Computed values

At the rigid-ion Morse (force field) level, MgZnO2 (#123) ((001) in-plane biaxial strain of +3%) shows an E_strained − E_unstrained of 15.13 meV atom⁻¹ and an average in-plane normal stress (+ tensile, − compressive) of 8.006 GPa.
At the DFT-PBE level, CuCoPtNi (#47) shows a DOS within ~0.2 eV of E_F of 1.265 states/eV per atom, an average Fermi velocity of 2.362 10⁵ m/s, a spin polarization near the Fermi level of -69.49 % and a maximum local spin moment of 1.899 μ_B.
At the MACE-MPA-0 (machine-learned potential) level, AlBa2NbO6 (#123) (remark: without LO-TO splitting) shows a highest Γ-point phonon frequency of 631 1/cm.
According to DFT-PBEsol, Sc2InGaSiO8 (#8) has an average of the 6 shortest interatomic distances from the In site of 2.161 angstrom.
According to AM05, HfZrCN (#123) has a mean atomic volume of 12 Å3/atom.
According to EAM (force field), TiTaW2Co12 (Amm2) (+1.5% biaxial strain in the (001) plane) has an E_strained − E_unstrained of 5.377 meV atom⁻¹ and an average in-plane normal stress (+ tensile, − compressive) of 4.581 GPa.
According to DFT-PBEsol, Sn6SSe2Te3 (#12) (under biaxial strain of +2% in the (001) plane, other dimensions fixed) has a calculated band gap E_g of 0.0 eV.
At the PBE0@PBE level, a sheet of MgCl2 shows an EA of 1.4 eV.
According to DFT-PBE, Ti2PtNiSi4 (#6) ((010) in-plane biaxial strain of -0.5%) has a DOS within ~0.2 eV of E_F of 0.602 states/eV per atom, an E_strained − E_unstrained of 0.446 meV atom⁻¹ and an average in-plane normal stress (+ tensile, − compressive) of -1.091 GPa.
At the rSCAN level, Zn3SeTe2 (#156) shows an E_f of -0.6 eV atom⁻¹.
At the DFT (LDA) level, BiSb3Te6 (Cm) shows a calculated band gap E_g of 0.0 eV. Experimentally, BiSb3Te6 (alloy, R-3m) has a band gap of 0.17 eV (FTIR absorption edge).
At the DFT-PBE level, a sheet of WMoSe4 shows an ionisation energy of 5.2 eV.
At the DFT-r2SCAN level, SnSi2 (#44) ([010]–[001] shear strain: +3.38%) (remark: doubtful: the k-points may have missed a band edge, or a crossing of bands) shows a conduction-band effective mass of 0.23 mₑ.
According to PW91, wurtzite InN (P63mc) (-1% biaxial strain in the (11-20) plane) has a mean atomic volume of 16 Å3/atom. As measured, unstrained InN (P63mc) has a volume of 15.39 Å³/atom (diffraction).
At the RPBE level, NbAs2 (#139) (in the unit cell of NbSi2) shows a DOS within ~0.2 eV of E_F of 0.404 states/eV per atom and an average Fermi velocity of 8.537 10⁵ m/s.
According to PET-MAD-S 1.6 (machine-learned potential), CuO (#131) (-2% strain applied along the [110] axis) (remark: without LO-TO splitting) has a highest Γ-point phonon frequency of 544 1/cm. In the lab, unstrained CuO (monoclinic (tenorite), C2/c) shows a highest zone-centre phonon of 625 cm⁻¹ (powder, 300 K, Raman spectroscopy).